cation-ordered rock-salt Li3NbO4: theory against experiment

Static dielectric constant
- calculated, r2SCAN: 17.3
- measured: 15.8 (polycrystal, microwave dielectric measurement)

Lattice constant a
- calculated, r2SCAN: 8.386 Å
- calculated, HSE06: 8.385 Å
- measured: 8.412 Å (295 K, diffraction)
- measured: 8.433 Å (cubic, powder X-ray diffraction)

Volume
- calculated, r2SCAN: 9.25 Å³/atom
- calculated, PBE0: 9.22 Å³/atom
- calculated, HSE06: 9.223 Å³/atom
- calculated, LDA: 8.896 Å³/atom
- calculated, r2SCAN+rVV10: 9.15 Å³/atom
- calculated, r2SCAN+SOC: 9.249 Å³/atom
- calculated, SevenNet-0 (machine-learned potential): 9.698 Å³/atom
- calculated, PBEsol: 9.184 Å³/atom
- calculated, PET-OMAD-S (machine-learned potential): 9.198 Å³/atom
- measured: 9.30 Å³/atom (295 K, diffraction)